Computed values

Q: What does GGA-PBEsol give for half-Heusler NbIrGe (F-43m, No. 216)?
A: The computed energy band gap is 0.6 eV.

Q: What does HSE give for Rh2ZnCoBi8 (I4/mmm, No. 139)?
A: The computed energy band gap is 0.0 eV.

Q: What does SCAN give for Cu2GaAlO2Se2 (C2, No. 5)?
A: The computed energy band gap is 0.0 eV.

Q: What does mBEEF give for BeAg2SiTe4 (I-42m, No. 121)?
A: The computed energy band gap is 0.5 eV.

Task: estimate the TM result for Mg3WPt12 (P4/mmm, No. 123).
Answer: computed energy band gap 0.0 eV

Task: estimate the SCAN result for In3AlGa2P3Sb3 (P31c, No. 159).
Answer: computed energy band gap 0.2 eV

Q: What does HSE06+D3 give for C22H12S4 (P-1, No. 2) (external pressure of 2 GPa)?
A: The computed energy band gap is 2.2 eV.

Experiment gives Mn2V2O7 (C2/m) a band gap of 1.75 eV (beta, monoclinic thortveitite-like, powder, UV-vis diffuse reflectance).
Q: What does GAM give for β-manganese pyrovanadate (C2/m, No. 12)?
A: The computed energy band gap is 1.3 eV.

Task: estimate the HSE03 result for PdSiS (Pca21, No. 29).
Answer: computed energy band gap 0.7 eV

Task: estimate the HSE result for ZrMo2CrN4 (P3m1).
Answer: computed energy band gap 0.0 eV

Q: What does HSE give for Zn2In2N2SO (Pm)?
A: The computed energy band gap is 1.1 eV.

Task: estimate the SOGGA result for Mg3Pd4Ga2 (P-3m1, No. 164) (+1.2% biaxial strain parallel to (0001)).
Answer: computed energy band gap 0.0 eV

Q: What does HSE06+D3 give for COTe (R3m)?
A: The computed energy band gap is 4.0 eV.

Q: What does HSE give for Y3MnAl3SiGe (P-6, No. 174) (NSP calculation)?
A: The computed energy band gap is 0.0 eV.

Q: What does r²SCAN give for Ti5Ga2C3 (R-3m)?
A: The computed energy band gap is 0.0 eV.

Experimentally, ZnS (sphalerite, F-43m) has a band gap of 3.54 eV (298 K).
Task: estimate the DFT-LDA result for ZnS (P63mc).
Answer: computed energy band gap 2.1 eV

Task: estimate the HSE result for CSi5 (R32, No. 155) (+0.5% biaxial strain parallel to (0001)).
Answer: computed energy band gap 0.8 eV

Experiment gives Cu2ZnGeSe4 (phase not stated) at ambient pressure a band gap of 1.63 eV (direct).
Task: estimate the HSEsol result for stannite copper zinc germanium selenide (external pressure of 1 GPa).
Answer: computed energy band gap 0.8 eV

Task: estimate the rMGGAC result for C24H10F24N10Ir2 (P-1, No. 2).
Answer: computed energy band gap 3.4 eV

Q: What does BEEF-vdW give for Ti7In4 (R-3m, No. 166) (+0.5% strain applied along the [0001] axis)?
A: The computed energy band gap is 0.0 eV.

Task: estimate the r²SCAN result for Fe3O4 (Cmcm) (at 5 GPa) (remark: not the ground state).
Answer: computed energy band gap 0.0 eV

Experimentally, YTaO4 (P2/c) has an optical gap of 5.1 eV (at an unstated temperature, from absorption and luminescence, on a powder).
Q: What does GGA-PBEsol give for M'-yttrium tantalate (P2/c, No. 13)?
A: The computed energy band gap is 4.0 eV.

Q: What does r²SCAN give for LiBaSr3B3N6 (R-3m, No. 166)?
A: The computed energy band gap is 2.7 eV.

Q: What does r²SCAN give for Zn2CdHg2Se2Te3 (P1) (P1 order with 59% unlike pairs)?
A: The computed energy band gap is 0.5 eV.